Calculated properties

MACE-MPA-0+D3(BJ) (machine-learned potential) gives InLuSi2O7 [C2, #5] a bulk modulus of 150 GPa.

PBE gives B2 AlCo [Pm-3m, #221] an electronic DOS in a window of about ±0.2 eV centered on the Fermi energy of 0.429 states/eV per atom and an average electron speed at the Fermi level of 2.793 10⁵ m/s.

PBEsol predicts that ZnCdMgSe3 [P3m1, #156] has a bulk modulus of 53 GPa.

LDA predicts that Cd4SSeTe2 [Pm, #6] has a hole effective mass m_h* harmonically averaged over directions of 0.156 m_e.

r²SCAN predicts that Zn3CdSe2Te2 [Pm, #6] (biaxial ε_∥ = -2.4%, (001) plane) has a unit-cell edge length a of 5.820 Å, a cell length b of 4.126 Å, a unit-cell parameter c of 8.722 Å, a calculated density of 5.723 g/cm³, an average nearest-neighbor distance of 2.519 Å and a minimum first-shell distance around Te of 2.593 Å.

PBE gives Cr5Ga2B3 [R-3m] a magnetic moment of 0.07 μB per atom.

PBEsol predicts that W4K3O12 [Im-3m, #229] (under an applied pressure of 12 GPa) has a unit-cell edge length a of 7.650 Å, a calculated density of 7.748 g/cm³, an average nearest-neighbor distance of 2.036 Å, a minimum first-shell distance around O of 1.913 Å, a d_max from O to its first coordination shell of 1.913 Å and a dilatation ΔV/V of -4.637 %.

LAK gives rutile TiO2 [P42/mnm, #136] a calculated energy gap of 2.26 eV. Measurements on TiO2 (P42/mnm) find a band gap of 3.0 eV (rutile, bulk).

r²SCAN predicts that SnSi3C4 [P-43m] has a softest optical mode frequency at q = 0 (negative if unstable) of 228.0 cm⁻¹, a mean high-frequency relative permittivity of 7.337, a zero-frequency electronic refractive index (directional average) of 2.709 and a birefringence Δn (n_e − n_o) of 0.000.

r²SCAN predicts that Mo4Zr8CN3 [P-3m1, #164] has a formation energy from the elements of -0.61 eV/atom.

HSE06@PBE predicts that ZnGeN2 [R-3m, #166] has a calculated smallest direct gap of 2.101 eV. In the lab, ZnGeN2 (Pna21) shows a band gap of 3.4 eV (direct).

PBE predicts that TaCr2 [P63/mmc] (-1.2% biaxial strain in the (11-20) plane) has an average volume per atom of 13.7 Å³/atom. When unstrained TaCr2 (P63/mmc) is measured, the volume is 14.11 Å³/atom (diffraction).

LDA predicts that AlGaSb2 [R3m, #160] has a bulk modulus of 56 GPa.

PBEsol predicts that InCo2Sb [P21, #4] (uniaxial strain ε = +0.75% along [001]) has a strain energy per atom of 0.336 meV per atom and a uniaxial stress (tension positive) of 0.980 GPa.

PBE+U gives Mn9Ag2O19 [C2/m, #12] a maximum local spin moment of 3.820 μ_B.

HSE06 predicts that a 2D form of SnZrS2Se2 (biaxially strained in plane by +1.5%) (remark: doubtful) has a valence band maximum below the vacuum level of 6.55 eV.